DFT results

RbNaSe (space group P4/nmm) was studied in GAM, where its static relative permittivity equals 9.5.
Within evGW0@PBEsol, Na2PtS2 (space group Cmc21) is found to have a calculated bandgap of 2.43 eV.
When TeO2 (P41212) is measured, the highest zone-centre phonon is 786 cm⁻¹ (at 85 K, by Raman scattering, on a single crystal). tellurium dioxide (space group Fdd2, orthorhombic) was studied in DFT-PBEsol (remark: doubtful: it relaxed to a cell whose proportions differ from the given one's by over 8%; without LO-TO splitting), where its ω_max(Γ) equals 702 cm-1.
Within DFT-PBEsol, ZrSi2CGe2 (space group Imm2) (+3% biaxial strain in the (100) plane, other dimensions held) (remark: without LO-TO splitting) is found to have an ω_max(Γ) of 795 cm-1.
ordered HgS0.75Se0.25 (space group I4/mmm, tetragonal) was studied in DFT-HSE06, where its calculated bandgap equals 0.00 eV.
In2TeS4 (space group I4/m) was studied in DFT-r2SCAN, where its mean clamped-ion dielectric constant equals 6.943 and its static refractive index n(0) averaged over directions equals 2.635.
Ti2HfGa5 (space group I4mm, tetragonal) was studied in DFT-PBEsol, where its electronic density of states near the Fermi level (within about 0.2 eV) equals 0.544 states/eV per atom.
Ta3Nb4 (space group I4/mmm) was studied in AM05, where its calculated bandgap equals 0.00 eV.
VFeSb (space group P6_3/mmc, hexagonal) (ε_[1-100] = +1.5%, uniaxial) was studied in optB86b-vdW (remark: doubtful), where its spin polarization around the Fermi energy equals 8.07 % and its maximum site-projected spin moment equals 0.213 μB.
Mg3Y2Sc (space group P4/mmm, tetragonal) was studied in DFT-r2SCAN, where its E_form equals -0.10 eV atom⁻¹.
In experiments on unstrained BaZnO2 (P3121), the volume is 16.84 Å³/atom (diffraction). barium zincate (space group Cmcm, orthorhombic) (ε_biax = +1% in the (010) plane) was studied in DFT-r2SCAN, where its average volume per atom equals 15.7 Å³ per atom.
Pt5AlSn (space group P4/mmm, tetragonal) was studied in DFT-HSE06, where its minimum optical phonon frequency ω_min at the Γ point (imaginary modes negative) equals 69.08 cm-1.
Within DFT-HSE06, Ta3Fe3Ni3Al2Ga (space group Imm2, orthorhombic) is found to have a magnetization M of 0.50 Bohr magnetons per atom.
Within MACE-MPA-0 (machine-learned potential), LaLu2In (space group P4/mmm, tetragonal) (remark: without LO-TO splitting) is found to have an ω_max(Γ) of 103 cm-1.
Mg3CdO4 (space group P3m1) (on the lattice of Mg3ZnO4) was studied in DFT-HSE06, where its calculated smallest direct gap equals 2.624 eV.
ordered Hf0.25Zr0.75I2 (space group R3m, rhombohedral) was studied in HSE06+D3, where its calculated bandgap equals 0.92 eV.